- MgMn2O4 in Pm: r2SCAN+U volume 11 Å³ per atom [experiment: MgMn2O4 (I41/amd): volume 10.88 Å³/atom (diffraction)]